{"compound": "palmierite-type Ba₃O₈V₂", "method": "r²SCAN", "volume [Å3/atom]": 15.9, "experiment": "volume 15.70 Å³/atom (diffraction)"}
{"compound": "scheelite-type EuMoO₄", "method": "r²SCAN", "volume [Å3/atom]": 13.9}
{"compound": "Zn3TeS2", "space_group": "Fdd2", "method": "r2SCAN+rVV10", "volume [Å3/atom]": 22.0}
{"compound": "C₂OTi₆", "space_group": "C2/m", "method": "r²SCAN", "volume [Å3/atom]": 12.8}
{"compound": "Ca₃NiSn₃", "space_group": "C2/m", "method": "LDA", "volume [Å3/atom]": 24.4}
{"compound": "LiGaSe2", "space_group": "I-42d", "method": "r2SCAN+rVV10", "volume [Å3/atom]": 23.0, "experiment": "LiGaSe2 (Pna21): volume 22.98 Å³/atom (diffraction)"}
{"compound": "CaCrF₆", "space_group": "R3̄", "method": "r2SCAN+U", "volume [Å3/atom]": 14.3, "experiment": "volume 14.54 Å³/atom (diffraction)"}
{"compound": "CrGaO₃", "space_group": "C2/c", "method": "r2SCAN+U", "volume [Å3/atom]": 10.5}
{"compound": "HoMn₆Sn₆", "space_group": "P6/mmm", "method": "r²SCAN", "volume [Å3/atom]": 19.3}
{"compound": "Ga₂S₂Te", "space_group": "I4₁md", "method": "r²SCAN", "volume [Å3/atom]": 26.1}
{"compound": "La2GdO3", "space_group": "P-3m1", "method": "r²SCAN", "volume [Å3/atom]": 16.2}
{"compound": "AsInTeZn", "space_group": "R3m", "method": "rev-vdW-DF2", "volume [Å3/atom]": 29.0}
{"compound": "BaCdFP", "space_group": "P4/nmm", "method": "r²SCAN", "volume [Å3/atom]": 22.7}
{"compound": "Nd₄O₄Se₃", "space_group": "Amm2", "method": "HSE06+D3", "volume [Å3/atom]": 19.2, "experiment": "volume 19.66 Å³/atom (293 K, diffraction)"}
{"compound": "As₄GeS₇", "space_group": "P3̄m1", "method": "HSE06+D3", "volume [Å3/atom]": 19.2}
{"compound": "Mo₂O₆Ta", "space_group": "P4₂/mnm", "method": "r2SCAN+rVV10", "volume [Å3/atom]": 11.5}
{"compound": "Ag2TeO3", "space_group": "P21/c", "method": "HSE06", "volume [Å3/atom]": 16.1, "experiment": "volume 15.13 Å³/atom (diffraction)"}
{"compound": "Mg₂Sc₂Zn", "space_group": "I4/mmm", "method": "r2SCAN+rVV10", "volume [Å3/atom]": 21.1}
{"compound": "Sb8Te3", "space_group": "R-3m", "method": "r2SCAN+D4", "volume [Å3/atom]": 31.8}
{"compound": "MgNi₃Si₂", "space_group": "Imma", "method": "r²SCAN", "volume [Å3/atom]": 12.9}
{"compound": "ScSn₄Tc", "space_group": "I4/mcm", "method": "r²SCAN", "volume [Å3/atom]": 22.2}
{"compound": "RbS₅Ta", "space_group": "P2₁/c", "method": "r2SCANh", "volume [Å3/atom]": 25.2}
{"compound": "RhTe6Br3", "space_group": "R-3c", "method": "HSE06+D3", "volume [Å3/atom]": 28.8}
{"compound": "B1 AgF", "system": "NM calculation", "method": "r²SCAN", "volume [Å3/atom]": 14.9, "experiment": "AgF (Fm-3m): volume 14.89 Å³/atom (diffraction)"}
{"compound": "OSc₃Sn", "space_group": "P4/mbm", "method": "r2SCAN+rVV10", "volume [Å3/atom]": 17.5}
{"compound": "Ag₂MnO₈SrV₂", "space_group": "C2/c", "method": "r2SCAN+U", "volume [Å3/atom]": 13.5, "experiment": "volume 13.45 Å³/atom (diffraction)"}
{"compound": "MgP₂Sn", "space_group": "I4̄2d", "method": "HSE06", "volume [Å3/atom]": 24.9}
{"compound": "CuGa3P2Se2", "space_group": "P-4m2", "method": "r2SCAN+rVV10", "volume [Å3/atom]": 20.8}
{"compound": "D023 Al₃Zr", "method": "r²SCAN", "volume [Å3/atom]": 17.2, "experiment": "volume 17.26 Å³/atom (diffraction)"}
{"compound": "Ge₃Ti₂Zn", "space_group": "Amm2", "method": "PBEsol", "volume [Å3/atom]": 15.3}
{"compound": "AsKSn", "space_group": "P6₃mc", "method": "r²SCAN", "volume [Å3/atom]": 31.6, "experiment": "volume 31.13 Å³/atom (diffraction)"}
{"compound": "Au₃Cd₅Rb", "space_group": "Cmcm", "method": "r²SCAN", "volume [Å3/atom]": 25.2}